{"formula": "tetragonal niobium arsenide (NbAs)", "sg": "I41md, no. 109", "case": "under an applied pressure of 2.5 GPa", "xc": "PET-OMAD-S (machine-learned potential)", "Hill-averaged shear modulus GH [GPa]": 78.10, "E_VRH [GPa]": 202.6, "second-order elastic constant C11 [GPa]": 256.3, "second-order elastic constant C12 [GPa]": 158.4, "second-order elastic constant C13 [GPa]": 120.0, "second-order elastic constant C33 [GPa]": 207.5}
{"formula": "tetragonal HfNbC2", "sg": "P4/mmm, no. 123", "case": "1:1 superlattice", "xc": "r²SCAN", "Debye temperature derived from elastic moduli [K]": 649.7}
{"formula": "B2 PdCu", "sg": "Pm-3m, no. 221", "xc": "PBEsol", "remark": "doubtful", "density of states within about 0.2 eV of the Fermi energy [states/eV per atom]": 0.650}
{"formula": "Sc2AlN3", "sg": "I4/mmm", "xc": "PBE", "remark": "doubtful: it includes the strain energy of another functional's geometry", "formation enthalpy [eV atom⁻¹]": -1.55}
{"formula": "AlB2-type tantalum diboride", "case": "under biaxial strain of -1% in the (11-20) plane", "xc": "r²SCAN", "resistivity ρ at 300 K [μΩ-cm]": 10.3, "experiment": "unstrained TaB2 (hexagonal, P6/mmm): resistivity = 37 μΩ cm"}
{"formula": "Hf4Ni4SnGe3", "sg": "P-43m", "xc": "PET-OMAD-S (machine-learned potential)", "average volume per atom [Å^3/atom]": 16.8}
{"formula": "γ-TiCu", "sg": "P4/nmm, no. 129", "case": "under an applied pressure of 4.5 GPa", "xc": "MACE-MPA-0 (machine-learned potential)", "average volume per atom [Å^3/atom]": 14.0, "experiment": "TiCu (P4/nmm) at ambient pressure: volume = 14.22 Å³/atom (diffraction)"}
{"formula": "ScInN2", "sg": "P4/mmm", "case": "at 6 GPa", "xc": "PBEsol", "a-axis lattice constant [Å]": 3.190, "length of lattice vector c [Å]": 4.559, "mass density [g/cm3]": 6.721, "⟨dNN⟩ [Å]": 2.256, "minimum first-shell distance around N [Å]": 2.256, "distance from N to its farthest first-shell neighbor [Å]": 2.279}